First-principles data

Q: What does rev-vdW-DF2 give for Mo<sub>2</sub>S<sub>2</sub>SeTe (P3m1, #156)?
A: The a-axis lattice constant is 3.290 Å and the lattice parameter c is 12.96 Å.

Task: estimate the PBEsol result for a B-on-C substitution (site 1 of 2) in CGeSi<sub>2</sub> (P3m1, #156) (1 in 8).
Answer: a-axis lattice constant 3.436 Å, lattice parameter c 11.86 Å, average of the 4 shortest interatomic distances from the doping site 2.043 Å and relative change in volume per atom 0.735 %

Task: estimate the PBE result for Cd<sub>3</sub>MgS<sub>4</sub> (Amm2, #38).
Answer: a-axis lattice constant 4.148 Å, unit cell dimension b 8.287 Å and lattice parameter c 11.70 Å

Q: What does PBEsol give for a Ta-on-Mo substitution (next to 8 Mo) in Mo<sub>3</sub>W (Cmmm, #65) (8.33% Ta)?
A: The a-axis lattice constant is 3.146 Å, the unit cell dimension b is 4.444 Å, the lattice parameter c is 8.904 Å, the average of the 8 shortest interatomic distances from the doping site is 2.732 Å and the relative change in volume per atom is 0.644 %.

Q: What does PBEsol give for Hg substituting for Tl in TlBiSe2 (R-3m) (under +2% of biaxial strain in the (0001) plane (on the ordered crystal's own axes), 1 in 7)?
A: The a-axis lattice constant is 4.322 Å, the lattice parameter c is 21.37 Å, the average of the 6 shortest interatomic distances from the doping site is 3.118 Å and the relative change in volume per atom is -2.026 %.

Q: What does PBE give for MgB2 (Cmmm)?
A: The a-axis lattice constant is 3.074 Å, the unit cell dimension b is 5.326 Å, the lattice parameter c is 3.519 Å, the ρ is 2.647 g/cc, the average nearest-neighbor distance ⟨d<sub>NN</sub>⟩ is 2.015 Å and the average distance between Mg and its 12 nearest neighbours is 2.499 Å.
In experiments on MgB2 (P6/mmm), the density is 2.57 g/cm³.

Task: estimate the PBE result for Mg (R-3m, #166).
Answer: a-axis lattice constant 3.184 Å and lattice parameter c 23.50 Å

Task: estimate the r2SCAN result for GeNiRuSi (P2<sub>1</sub>, #4).
Answer: a-axis lattice constant 4.645 Å, unit cell dimension b 4.646 Å, lattice parameter c 4.710 Å, ρ 8.511 g/cc, average nearest-neighbor distance ⟨d<sub>NN</sub>⟩ 2.396 Å and β (conventional cell) 90.44 deg

Q: What does r²SCAN+D3(BJ) give for MoS<sub>2</sub>Se<sub>2</sub>W (Pm, #6)?
A: The a-axis lattice constant is 5.596 Å, the unit cell dimension b is 3.233 Å, the lattice parameter c is 12.74 Å and the β (conventional cell) is 90.00 deg.

Task: estimate the PBE result for As<sub>3</sub>Ga<sub>5</sub>Sb<sub>2</sub> (R3m, #160).
Answer: a-axis lattice constant 4.201 Å, lattice parameter c 51.47 Å, ρ 5.173 g/cc, average nearest-neighbor distance ⟨d<sub>NN</sub>⟩ 2.526 Å and average distance between Ga and its 4 nearest neighbours 2.574 Å

Q: What does PBE give for a (111) film of NbIr3 (about 9 Å thick)?
A: The a-axis lattice constant is 5.544 Å, the average nearest-neighbor distance ⟨d<sub>NN</sub>⟩ is 2.666 Å and the thickness d from the bottommost to the topmost atom is 6.680 Å.

Task: estimate the PBEsol result for S substituting for N (next to 1 Al and 3 Ga) in Ga3AlN3P (P3m1) (1 in 12).
Answer: a-axis lattice constant 3.366 Å, lattice parameter c 11.10 Å, average of the 4 shortest interatomic distances from the doping site 2.306 Å and relative change in volume per atom 4.621 %

Task: estimate the PBE result for Hf<sub>2</sub>N<sub>3</sub>Zr<sub>2</sub> (R3m, #160).
Answer: a-axis lattice constant 3.220 Å and lattice parameter c 31.95 Å

Q: What does r2SCAN give for AlH<sub>6</sub>LiNa<sub>2</sub> (Fm-3m, #225)?
A: The a-axis lattice constant is 7.264 Å.
Measurements on AlH6LiNa2 (Fm-3m) find a = 7.385 Å (cubic perovskite).

Q: What does rev-vdW-DF2 give for PdSeO3 (P21/m)?
A: The a-axis lattice constant is 3.882 Å, the unit cell dimension b is 6.443 Å, the lattice parameter c is 6.056 Å, the ρ is 5.139 g/cc, the average nearest-neighbor distance ⟨d<sub>NN</sub>⟩ is 1.810 Å and the β (conventional cell) is 95.29 deg.
In the lab, it shows a = 3.888, b = 6.417, c = 6.105 Å (single crystal, 193 K, single-crystal X-ray diffraction, on the paper's own axes).

Q: What does PBE give for a Ti atom occupying a Bi lattice site (Ti_Bi) in AlBiFe₂O₆ (R3, #146) (sublattice concentration 1/4)?
A: The a-axis lattice constant is 5.204 Å, the lattice parameter c is 14.09 Å, the average of the 6 shortest interatomic distances from the doping site is 2.048 Å and the relative change in volume per atom is -2.312 %.